With revTPSS, we obtain for rock-salt tin monosulfide (under an applied pressure of 1.5 GPa) a theoretical bandgap of 0.00 eV. Experimentally, SnS (Pnma) at ambient pressure has a band gap of 1.01 eV (powder, diffuse reflectance spectroscopy).

With HSE06, we obtain for orthorhombic Sc2PSe [Pmmn] a theoretical bandgap of 0.00 eV.

With HSE06, we obtain for PbMgSe2 [R-3m] (P-1 order with 50% unlike pairs) a theoretical bandgap of 1.24 eV.

Calculations on triclinic Na4Li4HfZrO8 [P-1] with M08-SO yield a theoretical bandgap of 6.87 eV.

Calculations on C14H8AuAs6O2 [P-1] (at 3 GPa) with r2SCAN+D3(BJ) yield a theoretical bandgap of 0.00 eV.

Calculations on Al2SeSCl2 [Pm] (-1.2% uniaxial strain along [010]) with MN12-SX yield a theoretical bandgap of 4.82 eV.

With r2SCAN, we obtain for orthorhombic Ta2NiPt [Pmm2] (under an applied pressure of 2 GPa) a theoretical bandgap of 0.00 eV.

With r2SCAN, we obtain for cubic MnCo2 [Fd-3m] (at the lattice parameters of TiCo2) a theoretical bandgap of 0.00 eV.

With DD-RSH-CAM, we obtain for monoclinic KSbI4 [C2/m] a theoretical bandgap of 2.57 eV.

With rev-vdW-DF2, we obtain for rhombohedral SnGeO3 [R-3] (+2% strain along the [11-20] axis, no transverse cell relaxation) a theoretical bandgap of 2.32 eV.

With HSE06, we obtain for SrAg6F8 [R-3] a theoretical bandgap of 2.44 eV.

With HISS, we obtain for tetragonal PbGe2SeTe2 [I4/mmm] a theoretical bandgap of 0.87 eV.

With r2SCAN, we obtain for trigonal CsKSF6 [P312] a theoretical bandgap of 4.37 eV.

Calculations on trigonal Ga8N3As4Sb [P3m1] with HSE06 yield a theoretical bandgap of 0.00 eV.

With HSE06, we obtain for trigonal In2NAs [P3m1] a theoretical bandgap of 0.00 eV.

With WC, we obtain for rhombohedral HfTaC2 [R-3m] (-3% equibiaxial strain in (10-10)) a theoretical bandgap of 0.00 eV.

With PBEsol0, we obtain for rhombohedral RbScO2 [R-3m] a theoretical bandgap of 5.60 eV.

Calculations on orthorhombic Mg2MnPN4 [Fmm2] with HSE06 yield a theoretical bandgap of 1.15 eV.

Calculations on orthorhombic Sc3CoAg2 [Cmmm] with HSE06 yield a theoretical bandgap of 0.00 eV.

Calculations on trigonal silicon diselenide [P-3m1] with BEEF-vdW (remark: doubtful: it relaxed to a cell whose proportions differ from the given one's by over 8%) yield a theoretical bandgap of 0.55 eV. When SiSe2 (phase not stated) is measured, the band gap is 2.4 eV.

Calculations on monoclinic Al3P2As [C2/m] (Immm ordering) with HSE03 yield a theoretical bandgap of 0.00 eV.

With r2SCAN, we obtain for corundum-type Mg4Ta2O9 (under an applied pressure of 12 GPa) a theoretical bandgap of 4.81 eV.

With GW (G0W0@HSE06), we obtain for triclinic C18H10Cl2O2S2 [P-1] a theoretical bandgap of 3.34 eV. As measured, C18H10Cl2O2S2 (P-1) has an optical gap of 2.08 eV (295 K, optical spectroscopy).

Calculations on NiNb2S4Se2 [C2/m] with PBEsol+DMFT yield a theoretical bandgap of 0.00 eV.